Calculated properties

Crystal, Space group, Case, Method, Remark, Result, experiment
triclinic Ga2Si2S3O3, No. 1, fixed Al2Si2S3O3 cell, HSE06 hybrid DFT, -, calculated band gap 2.8 eV, -
rhombohedral In4AlPSb4, No. 160, -, GGA-PBEsol, without LO-TO splitting, top optical phonon 311 cm⁻¹, -
K2NiF4-type rubidium tetrafluorozincate, No. 139, -, HSE06 hybrid DFT, -, lattice constant a 4.172 Å; lattice constant c 13.78 Å; density 4.325 g/cm³; mean distance to the nearest neighbour 2.278 Å, "a = 4.104, c = 13.28 Å (K2NiF4 type)"
monoclinic Cu2B2STe2Se, No. 5, -, r2SCAN meta-GGA, -, hole mass (harmonic mean over directions) 0.306 m_e; highest zone-centre vibration of the computed cell 591.2 cm⁻¹; energy of mixing from Cu2B2SSe3 and Cu2B2STe3 in the C2 structure 20.09 meV/atom, -
cubic TiCo4Pt, No. 216, -, r2SCAN meta-GGA, doubtful, volume 12 Å³ per atom, -
orthorhombic Sc4BiAs2Te, No. 65, -, GGA-PBEsol, -, energy of formation -1.1 eV per atom, -
MgS2, Pa-3, +1% biaxial strain in the (001) plane, r²SCAN0, "doubtful: the step to a band edge, which was taken from another method's bands, may not hold here", calculated band gap 4.5 eV, -
tetragonal trilithium niobate (Li3NbO4), No. 139, under 3 GPa, r2SCAN meta-GGA, -, calculated band gap 1.6 eV, -
cubic Ca6SnO8, No. 225, -, DFT-LDA, -, calculated band gap 3.4 eV, -
CdZnSe2, P-4m2, -2% biaxial strain in the (001) plane, GGA-PBEsol, -, calculated smallest direct gap 0.681 eV, "unstrained CdZnSe2 (alloy, F-43m): band gap 2.1 eV (experimental value quoted from Adachi's 2009 compilation)"
monoclinic Mg2Ta2O7, No. 12, -, GGA-PBEsol, -, static permittivity 14, -
tetragonal dicesium zinc tetrachloride (Cs2ZnCl4), No. 139, -, HLE16, -, mean electron mass 0.70 electron masses, -
trigonal CsYCdBr6, No. 149, -, DFT-LDA, -, elastic constant C33 9.36 GPa; elastic constant C44 6.98 GPa; Poisson's ratio (Hill average) 0.357; longitudinal speed of sound in a polycrystal 1.973 km/s; transverse speed of sound in a polycrystal 0.931 km/s; elastic Debye temperature 93.28 K, -
rhombohedral nickel monoxide (NiO), No. 166, -, LDA+U, -, net moment 0.0 μB per atom, -
tetragonal BaMgGa, No. 129, fixed BaMgSi cell, HSE06 hybrid DFT, -, calculated band gap 0.0 eV, -
cubic VMnSi2, No. 216, -, r2SCAN meta-GGA, doubtful, density of states within about 0.2 eV of the Fermi level 0.655 states/eV per atom; mean Fermi velocity 3.399 10⁵ m/s; spin polarisation near the Fermi level 55.02 %; largest spin moment on one atom 2.461 μB, -
orthorhombic Y2ScInN4, No. 65, -, GGA-PBEsol, -, transverse speed of sound in a polycrystal 4.336 km/s; elastic Debye temperature 605.3 K, -
Hg2ZnSeTe2, Imm2, at 1.5 GPa, r2SCAN meta-GGA, -, calculated band gap 0.0 eV, -
ThSi2-type YSi2, I41/amd, -, WC, -, volume 19 Å³ per atom, YSi2 (P6/mmm): volume 17.71 Å³/atom (diffraction)
rhombohedral Hf2PtNiGe2, No. 160, -, GW (G0W0 from r²SCAN), -, calculated band gap 1.2 eV, -
CaCdAsH, P63mc, -, PBEsol+D3(BJ)-ATM, -, static permittivity 15, -
monoclinic Mo3S2SeTe3, No. 8, under 4 GPa, r²SCAN+D3(BJ), without LO-TO splitting, top optical phonon 417 cm⁻¹, -
rhombohedral Ga3AlBP5, No. 160, uniaxially strained by -0.75% along [11-20], PET-MAD-S 1.6+D3(BJ) (machine-learned potential), -, "energy relative to the unstrained cell 0.491 meV/atom; uniaxial stress, positive in tension -1.138 GPa", -
rhombohedral B4PAs2Sb, No. 160, -, DFT-LDA, -, energy of formation 0.1 eV per atom, -
hexagonal RuAg3, No. 187, -, SevenNet-0 (machine-learned potential), -, shear modulus (Hill average) 16.19 GPa; Young's modulus (Hill average) 46.15 GPa; elastic constant C11 158.0 GPa; elastic constant C12 106.9 GPa; elastic constant C13 75.43 GPa; elastic constant C33 121.1 GPa, -
Cu2SiO4, I-42d, "+1.6% biaxial strain in the (001) plane, other dimensions held", LDA+U, -, net moment 0.3 μB per atom, -
tetragonal NiPtAu8, No. 83, -, r2SCAN meta-GGA, -, density 18.33 g/cm³; mean distance to the nearest neighbour 2.812 Å; lattice constant a 6.400 Å; lattice constant c 4.047 Å; mean distance from Pt to its 12 nearest neighbours 2.882 Å; mean distance from Ni to its 12 nearest neighbours 2.823 Å, -
trigonal HfNb3V2N6, No. 156, -, r2SCAN meta-GGA, -, density of states within about 0.4 eV of the Fermi level 0.306 states/eV per atom, -
tetragonal Li2HgPbTe4, No. 121, -, HSE06 hybrid DFT, -, volume 34 Å³ per atom, -
monoclinic Ta10MoW, No. 12, (001) plane strained biaxially by +0.75%, PET-MAD-S 1.6 (machine-learned potential), -, "energy relative to the unstrained cell 1.236 meV/atom; mean in-plane stress, positive in tension 1.499 GPa", -
hexagonal Nb4AuAlC2, No. 187, -, PET-MAD-S 1.6 (machine-learned potential), -, energy of formation -0.6 eV per atom, -
Hf3ZrO8, I-42m, -, r2SCAN meta-GGA, -, volume 11 Å³ per atom, -